formula; symmetry; case; theory; remark; result; expt.
Li6PO5F; F-43m; -; r2SCAN+D4; without LO-TO splitting; highest-frequency Γ mode without LO–TO splitting 1056 cm⁻¹; -
vacancy-ordered double perovskite rubidium hexabromotitanate(IV); -; -; LDA; -; theoretical E_gap 1.33 eV; -
tetragonal ordered Mg0.5Zn0.5Hf0.25Zr1.75; I4mm; +1% strain applied along the [001] axis; PBEsol; -; volume 21.0 Å³ per atom; -
zincblende boron arsenide; -; -; MS1; -; volume 13.8 Å³ per atom; volume 13.63 Å³/atom (diffraction)
CsRbLiInH6; P3m1; +1.6% biaxial strain in the (0001) plane; r2SCAN; -; volume 17.7 Å³ per atom; -
tetragonal V2Te; P4/nmm; -; r2SCAN+rVV10; -; electronic DOS in a window of about ±0.2 eV centered on the Fermi energy 0.836 states/eV per atom; -
cubic Sc3ZnO; Pm-3m; -; r2SCAN; -; volume 16.4 Å³ per atom; -
tetragonal Rb2NaInF6; I4/m; ε_biax = +1.2% in the (110) plane; PBEsol; doubtful: the cell may not be fully relaxed; lowest optical phonon frequency at Γ (imaginary shown as negative) 11.91 cm⁻¹; -
triclinic CdGa2Se3Te; P1; -; r2SCAN; -; harmonic mean of the directional hole effective masses 0.345 m_e; -
orthorhombic Zn3Al5; Cmmm; -; r2SCAN; -; ΔE_f 0.04 eV atom⁻¹; -
tetragonal YSbOS2; P4/nmm; in the unit cell of BiSbOS2; rVV10; without LO-TO splitting; highest-frequency Γ mode without LO–TO splitting 500 cm⁻¹; -
rhombohedral CaCuZn2; R3m; -; PBEsol; -; "direction-averaged resistivity scaling figure of merit (ρ_0λ) 9.950 10⁻¹⁶ Ω m²; resistivity–mean free path product in the basal plane 8.306 10⁻¹⁶ Ω m²; c-axis resistivity–mean free path product 16.48 10⁻¹⁶ Ω m²; Poisson's ratio (Voigt–Reuss–Hill average) 0.286; speed of sound (longitudinal, polycrystalline) 4.256 km/s; aggregate shear-wave velocity V_S 2.332 km/s"; -
trigonal MgYAg2Si2; P-3m1; -; vdW-DF-C09; doubtful: it includes the strain energy of another functional's geometry; ΔE_f -0.38 eV atom⁻¹; -
cubic TiRuNiAl; F-43m; -; HSE06; without LO-TO splitting; highest-frequency Γ mode without LO–TO splitting 327 cm⁻¹; -
monoclinic W2OF8; C2/m; ε_biax = +2.4% in the (001) plane; r2SCAN+rVV10; without LO-TO splitting; highest-frequency Γ mode without LO–TO splitting 860 cm⁻¹; -
wurtzite CdTe; P63mc; -0.5% uniaxial strain along [0001]; SCAN; -; theoretical E_gap 1.03 eV; CdTe (wurtzite, P63mc): band gap 1.53 eV (nanostructure, micro-photoluminescence)
trigonal SrMgPd2Zn2; P-3m1; -; HISS; -; theoretical E_gap 0.00 eV; -
trigonal TaTiMoS6; P3m1; -; rVV10; -; bulk modulus K 53 GPa; -
hexagonal Ti6InSb2; P-62m; -; r2SCAN+SOC; -; ΔE_f -0.36 eV atom⁻¹; -
cubic LaRu; Pm-3m; -; PBEsol; -; volume 21.4 Å³ per atom; -
rhombohedral Ti2Hf5C7; R3m; -; r2SCAN; -; lowest optical phonon frequency at Γ (imaginary shown as negative) 41.88 cm⁻¹; -
cubic TiCuAl6; Fm-3m; -; PET-OMAD-S (machine-learned potential); -; volume 15.1 Å³ per atom; -
rhombohedral SrAu2Al; R-3m; -; LDA; -; volume 22.6 Å³ per atom; -
cubic niobium (Nb); Fd-3m; -; OFR2; -; "electronic DOS in a window of about ±0.2 eV centered on the Fermi energy 1.007 states/eV per atom; E − E_bcc 159.9 meV per atom"; -
tetragonal GeSi2; I4_1/amd; -; PET-MAD-S 1.6 (machine-learned potential); -; volume 20.9 Å³ per atom; -
MgYCuZn; F-43m; -; PET-MAD-S 1.6 (machine-learned potential); -; lowest optical phonon frequency at Γ (imaginary shown as negative) 95.13 cm⁻¹; -
tetragonal MnFe2Co3; P4/mmm; -; PET-OMat-S (machine-learned potential); -; lowest optical phonon frequency at Γ (imaginary shown as negative) 141.5 cm⁻¹; -
tetragonal YNi2Si2; I4/mmm; ε_biax = -1% in the (110) plane; PET-OMAD-S (machine-learned potential); -; volume 14.4 Å³ per atom; unstrained YNi2Si2 (I4/mmm): volume 14.97 Å³/atom (diffraction)
tetragonal Ag2CuSn; P4/mmm; in the unit cell of Pd2CuSn; HISS+SOC; -; theoretical E_gap 0.00 eV; -
tetragonal NaKSe; P4/nmm; -; HSE06; -; theoretical direct gap E_g,dir 2.481 eV; -
orthorhombic MnNi5; Cmmm; -; MEAM (force field); -; bulk modulus K 181 GPa; -
triclinic ordered AgCdInTe0.5Se2.5; P1; -; PBEsol; -; ΔE_f -0.39 eV atom⁻¹; -